Computed values

Calculations on YGaO₃ (yttrium gallium oxide) (space group #155) with r2SCAN meta-GGA yield a bulk elastic modulus of 180 GPa. Calculations on TiNiSi (titanium nickel silicide) (space group #129) with MACE-MPA-0 (machine-learned potential) yield an elastic stiffness constant C44 of 70.96 GPa. In experiments on SbSI (Pnma), the density is 5.33 g/cm³ (308 K, X-ray) and a = 8.52, b = 4.1, c = 10.13 Å (diffraction, on the paper's own axes). With PBE+D3(BJ), we obtain for SbSI (space group #62) a mass per unit volume of 5.397 g/cm3, an average nearest-neighbor distance of 2.709 Å, an a-axis length of 8.425 Å, a cell length b of 4.057 Å, a unit-cell parameter c of 10.11 Å and an average distance d_avg from S to the 3 nearest atoms of 2.624 Å. With WC, we obtain for a (1 1 1)-oriented surface of Au-Cd compound Au₃Cd (space group #221) (d_slab = 7.3 Å) (remark: doubtful) an electronic density of states near the Fermi level (within about 0.2 eV) of 0.240 states/eV per atom. Calculations on tetragonal SnP with WC yield an electronic density of states near the Fermi level (within about 0.2 eV) of 0.250 states/eV per atom and a mean Fermi speed of 13.56 10⁵ m/s. With DFT (PBEsol), we obtain for the (11-20) surface of MoRu (space group P-6m2) (8.2 Å film) an electronic density of states near the Fermi level (within about 0.2 eV) of 1.023 states/eV per atom. Calculations on a (1 0 0)-oriented surface of YTaO₄ (yttrium tantalum oxide) (space group #119) (d_slab = 8.0 Å) with SevenNet-l3i5 (machine-learned potential) yield a surface energy of 0.60 J/m2. With DFT (PBE), we obtain for the (100) surface of NbW3C4 (space group Imm2) (7.4 Å film) a surface energy of 3.30 J/m2.